Calculations on Ga3O4 [Fd-3m, cubic] with GGA-PBE yield a unit cell dimension a of 8.612 angstrom, a ρ of 5.681 g/cm³, a mean nearest-neighbor separation of 2.051 angstrom, a shortest Ga–X distance (X in the first shell) of 2.050 angstrom and a longest Ga–neighbour distance in the first coordination sphere of 2.051 angstrom. Calculations on B2NAs [Imm2, orthorhombic] with rVV10 yield an average volume per atom of 13.9 Å3/atom. Calculations on Se [C2/m] with GGA-PBEsol yield a mean bond length between the Se site and its 6 nearest neighbours of 2.806 angstrom. Calculations on a sheet of HfZrSe4 with PBE0@PBE yield an ionization potential (IP) of 6.22 eV. With GGA-PBEsol, we obtain for Hf2MoCN2 [P3m1, trigonal] (-1.5% (0001) biaxial strain, out-of-plane dimension fixed) a DOS near EF (about ±0.2 eV) of 0.340 states/eV per atom, an E_strained − E_unstrained of 10.81 meV/atom and a mean in-plane stress (negative in compression) of -10.18 GPa. Calculations on HfWTi2O8 [Imm2, orthorhombic] with r²SCAN yield a ΔHf of -3.11 eV/atom. With rVV10, we obtain for W3ReS7Te [P3m1, trigonal] a calculated VBM–CBM gap of 0.00 eV. With GGA-PBEsol, we obtain for YCo2Si2 [I4/mmm, tetragonal] a ΔHf of -0.90 eV/atom. With MACE-MPA-0 (machine-learned potential), we obtain for MgCl2 (magnesium chloride) [P4_2/mnm, tetragonal] (+1% isotropic strain within the (001) plane) an E_strained − E_unstrained of 0.705 meV/atom and a mean in-plane stress (negative in compression) of 0.487 GPa. Calculations on NiAg [Cmmm] with GGA-PBEsol (remark: doubtful) yield a DOS near EF (about ±0.2 eV) of 1.016 states/eV per atom and a spin polarization around the Fermi energy of -34.30 %. Calculations on RuCoPdSi6 [Imm2, orthorhombic] with GGA-PBE yield an average volume per atom of 14.5 Å3/atom. Calculations on PtPdSi [F-43m, cubic] with SevenNet-0 (machine-learned potential) yield an average volume per atom of 15.7 Å3/atom. Calculations on Pb2ZrTiO6 (PZT 50/50) [P4mm, tetragonal] (-2.4% isotropic strain within the (001) plane) with GGA-PBEsol yield a calculated VBM–CBM gap of 1.71 eV. Calculations on MnPt3O8 [C2/m, monoclinic] (+1.5% (001) biaxial strain, out-of-plane dimension fixed) with GGA-PBE yield a net spin moment of 0.26 Bohr magnetons per atom. Calculations on NbN (niobium nitride) [P6_3mc, hexagonal] with SevenNet-0 (machine-learned potential) yield an average volume per atom of 13.4 Å3/atom. In the lab, NbN (Fm-3m) shows a volume of 10.50 Å³/atom (diffraction). With GGA-PBEsol, we obtain for Mg4SSeTe2 [P-42m] (+1% biaxial strain in the (001) plane) an average volume per atom of 28.6 Å3/atom.